Calculated properties

[r²SCAN+rVV10] S₃SnTl₄ in I4cm, No. 108: atomic volume = 26.9 Å3/atom [observed: S3SnTl4 (P4/ncc): volume 27.26 Å³/atom (diffraction)]